Simulation summary

Crystal, Symmetry, Case, Theory, Remark, Result, experimental value
MoVSn2S8, P3m1, "Br on the S site (Br_S) (site 2 of 8), substitution level 1/32", mBEEF, -, density of states N(E) averaged over approximately E_F ± 0.4 eV 0.184 states/eV per atom; net spin magnetic moment per cell 4.455 μ_B; largest local spin magnetic moment μ_spin 1.485 μ_B, -
CoPtNi2Si5, P3m1, -, r²SCAN+rVV10, -, formation energy per atom -0.4 eV per atom, -
Mg2VO4, Fd-3m, "Fe on the vanadium site (Fe_V), substitution level 1/4", optB88-vdW, doubtful: it includes the strain energy of another functional's geometry, substitutional energy 2.6 eV, -
TiS2, I41/amd, "Zr substituting for Ti, 1 in 8", DFT-HSE06, -, computed largest spacing between adjacent energy levels near the Fermi level 0.350 eV; computed HOMO-LUMO energy gap ΔE_HL 0.350 eV, "TiS2 (P-3m1): band gap 0.3 eV (give or take 0.1, an indirect gap, at an unstated temperature, by angle-resolved photoemission, on a nearly stoichiometric sample)"
Ni8BC3, P422, -, DFT (LDA), -, density of states N(E) averaged over approximately E_F ± 0.4 eV 0.543 states/eV per atom, -
Mg3IrZn8, Cm, "neutral interstitial C atom (C_i), 36-atom simulation cell, with respect to the elemental phases", DFT (LDA), doubtful: it includes the strain energy of another functional's geometry, E_f 3.0 eV, -
GdZnPO, R-3m, "(11-20)-oriented surface, 7.8 Å thick film", DFT-PBEsol, -, largest local spin magnetic moment μ_spin 6.816 μ_B, -
PdTl2BrCl5, I4mm, -, DFT-PBEsol, -, formation energy per atom -0.8 eV per atom, -
Sr2TaNO3, Cmcm, "P on the N site (PN), 25% P doping", DD-r²SCANH, -, computed largest spacing between adjacent energy levels near the Fermi level 1.888 eV; computed HOMO-LUMO energy gap ΔE_HL 1.888 eV, -
Y4Pd3Ge, Pmm2, -, MS1, -, density of states N(E) averaged over approximately E_F ± 0.4 eV 0.664 states/eV per atom, -
Ca3Ni4Si4N3, I4/mmm, "Al on the Si site (AlSi) (site 1 of 2), 25% Al doping", HSE03, -, density of states N(E) averaged over approximately E_F ± 0.4 eV 0.183 states/eV per atom, -
CaLaCuGa, -, "(110) film, about 10 Å thick, with Sr for the outermost Ca", DFT-r2SCAN, -, density of states N(E) averaged over approximately E_F ± 0.2 eV 0.549 states/eV per atom, -
Ba2LaRuS3O3, Fmm2, -, DFT-PBEsol, -, computed band gap 0.0 eV, -
LiTiP2O7, P21, "neutral Ti vacancy, 44-atom cell", r²SCAN+rVV10, doubtful: a label or description may not fit the structure that was computed, computed largest spacing between adjacent energy levels near the Fermi level 2.632 eV; computed HOMO-LUMO energy gap ΔE_HL 2.632 eV, -
Bi2S2Se, Immm, "(010)-oriented surface, 13.8 Å thick film", DFT-HSE06, -, ionization potential 5.7 eV, -
ordered PtSe1.5Te0.5, C2/m, "atomically thin sheet, 1 monolayer", DFT-HSE06, -, computed minimum direct energy gap 1.444 eV, -